Formula & Symmetry & System & expt. & Method & Mean atomic volume [Å^3/atom] \\
\hline
MgYNi2Ga2 & P-3m1 & - & - & r2SCAN meta-GGA & 17 \\
lead telluride (PbTe) & No. 194 & - & PbTe (Fm-3m): volume = 33.61 Å³/atom (298 K, diffraction) & r2SCAN-L & 36 \\
tin silicide (Sn3Si5) & No. 160 & under 8 GPa & - & MACE-MPA-0 (machine-learned potential) & 23 \\
mercury tin bismuth arsenide (Hg2Sn2BiAs3) & No. 5 & - & - & r2SCAN meta-GGA & 31 \\
Ba2NI & No. 194 & under 0.5 GPa & - & rev-vdW-DF2 & 32 \\
Al2C & P63/mmc & - & - & rev-vdW-DF2 & 13 \\
TiMo2S3Se3 & No. 146 & - & - & r2SCAN+rVV10 & 19 \\
Ru2Ni2LaBaGe4 & No. 21 & - & - & GGA-PBEsol & 18 \\
thallium cadmium fluoride (Tl2CdF4) & No. 139 & - & - & HSEsol & 19 \\
RuRhInSn & F-43m & - & - & HSE06 hybrid DFT & 16 \\
AlBNP & No. 25 & -3% (010) biaxial strain & - & r2SCAN+D4 & 11 \\
Sn2CaSrTeS3 & No. 6 & - & - & r2SCAN meta-GGA & 29 \\